With r²SCAN+rVV10, we obtain for ScMgIn (P-62m, No. 189) a ratio of the second-largest to the largest principal plasma energy of 0.69, a total solar absorptance of a smooth, flat surface of 41 %, a luminous transmittance in daylight (200 nm film) of 0.00 %, a plasmonic figure of merit −ε′/ε″ at 555 nm of 0.34, a spectral reflectance at 555 nm of 59 % and a reflectance contrast between polarisations at 555 nm of 12 points.
With a fit to the RPA's screening (on r²SCAN's bands), we obtain for CuAu-ordered Ga0.5Al0.5As an inverse screening radius of 1.19 Å⁻¹.
Calculations on InSe (I4/mmm, No. 139) with r²SCAN+rVV10 (remark: only rough, in a semimetal) yield a ratio of the second-largest to the largest principal plasma energy of 0.70.
With r²SCAN, we obtain for HfNb5C5 (C2/m, No. 12) a cell volume per atom of 12 Å³/atom.
Calculations on V3Ni7 (C2/m, No. 12) with r²SCAN yield a magnetization M of 0.0 μB per atom.
With r²SCAN, we obtain for Zn2SnSiSb4 (I-4, No. 82) a bulk elastic modulus of 52 GPa.
Calculations on ScSbTe3 (R3m) with r²SCAN+rVV10 yield a density of 5.86 g/cm^3, an E_hull (compound itself excluded from the hull) of 15 meV/atom and a cohesive energy E_c of 3.67 eV per atom.
With r²SCAN, we obtain for inverse perovskite Er3InN a ρ(300 K) of 24 μΩ cm.
With r²SCAN, we obtain for B20 PtAl (P213) a calculated VBM–CBM gap of 0.0 eV. In the lab, it shows a band gap of 0 eV (cubic chiral B20 (FeSi type), metallic, no gap).
With r²SCAN, we obtain for Cu6Zn3Sn3Se4S8 (Cm, No. 8) a highest principal lattice thermal conductivity (LTC) at 300 K from an r2SCAN phonon BTE calculation of 7.68 W/mK.
Calculations on PdSe (P42/m, No. 84) with r²SCAN yield a bulk elastic modulus of 103 GPa.
With r²SCAN, we obtain for the (10-1) face of Bi5O2S5 (C2/m, No. 12) a surface energy of 0.2 J m⁻².